Computed values

## BaNbMnAs2 (I-4m2, tetragonal)
PET-OMat-S (machine-learned potential) results
formation energy from the elements: -0.66 eV atom⁻¹

## CdHgBeZnS4 (Cm)
PET-OMat-S+D3(BJ) (machine-learned potential) results
formation energy from the elements: -0.63 eV atom⁻¹

## LaGe2TaO8 (I-4m2, tetragonal)
GGA-PBE results
remark: doubtful: it includes the strain energy of another functional's geometry
formation energy from the elements: -2.20 eV atom⁻¹

## Sc6TiAlN8 (Fm-3m, cubic)
MACE-MPA-0 (machine-learned potential) results
formation energy from the elements: -1.80 eV atom⁻¹

## SrCu2Ge2 (I4/mmm, tetragonal)
PBE+D3(BJ) results
remark: doubtful: it includes the strain energy of another functional's geometry
formation energy from the elements: -0.38 eV atom⁻¹

## AlN (F-43m)
PBEsol+D3(BJ) results
remark: doubtful: it includes the strain energy of another functional's geometry
formation energy from the elements: -1.48 eV atom⁻¹
measured: AlN (hexagonal, P63mc): formation enthalpy -318 kJ/mol (298 K)

## In3GaO6 (R3, rhombohedral)
MS2 results
remark: doubtful: it includes the strain energy of another functional's geometry
formation energy from the elements: -1.68 eV atom⁻¹

## TiSn2Se6 (C2/m, monoclinic)
SevenNet-l3i5 (machine-learned potential) results
remark: doubtful: it includes the strain energy of another functional's geometry
formation energy from the elements: -0.57 eV atom⁻¹

## Zr2Rh (I4/mcm, tetragonal)
PET-MAD-S 1.6 (machine-learned potential) results
formation energy from the elements: -0.60 eV atom⁻¹

## AlInGa2Sb4 (Pm)
r²SCAN results
formation energy from the elements: -0.22 eV atom⁻¹

## Ga4AlSb5 (R3m, rhombohedral)
GGA-PBEsol results
formation energy from the elements: -0.12 eV atom⁻¹

## ZnCdSn2O6 (R3)
MACE-MPA-0 (machine-learned potential) results
formation energy from the elements: -1.62 eV atom⁻¹

## Bi2Sb2S3TeSe2 (Cm, monoclinic)
r²SCAN results
remark: doubtful: it includes the strain energy of another functional's geometry
formation energy from the elements: -0.26 eV atom⁻¹

## Rb4PbCl6 (R-3c, rhombohedral)
PET-MAD-S 1.6+D3(BJ) (machine-learned potential) results
formation energy from the elements: -2.09 eV atom⁻¹

## B2 RuTi (Pm-3m)
SevenNet-0 (machine-learned potential) results
formation energy from the elements: -0.79 eV atom⁻¹
measured: formation enthalpy -154 kJ/mol, or -0.798 eV per atom (by calorimetry)

## KNaLi2Te2 (Pmma, orthorhombic)
PBE+D3(BJ) results
remark: doubtful: it includes the strain energy of another functional's geometry
formation energy from the elements: -1.05 eV atom⁻¹

## Ru3Ni2Si10 (Immm, orthorhombic)
optB88-vdW results
remark: doubtful: it includes the strain energy of another functional's geometry
formation energy from the elements: -0.23 eV atom⁻¹

## RuNiGe2 (P2_1/m, monoclinic)
GGA-PBEsol results
formation energy from the elements: -0.31 eV atom⁻¹

## YSc3Al2N6 (Pmm2, orthorhombic)
PET-OMat-S (machine-learned potential) results
formation energy from the elements: -1.54 eV atom⁻¹

## NaAlF4 (Cmcm, orthorhombic)
PBEsol+D3 results
remark: doubtful: it includes the strain energy of another functional's geometry
formation energy from the elements: -3.35 eV atom⁻¹

## Ca2WSeO8 (I-4, tetragonal)
GGA-PBE results
formation energy from the elements: -2.15 eV atom⁻¹

## Mo3Se2S4, sheet
PET-OMat-S (machine-learned potential) results
formation energy from the elements: -0.83 eV atom⁻¹

## GeSiC2 (R3m, rhombohedral)
LDA results
remark: doubtful: it includes the strain energy of another functional's geometry
formation energy from the elements: 0.30 eV atom⁻¹

## Hf2Sn2Se7S (Cm)
PBE+D3(BJ) results
formation energy from the elements: -0.88 eV atom⁻¹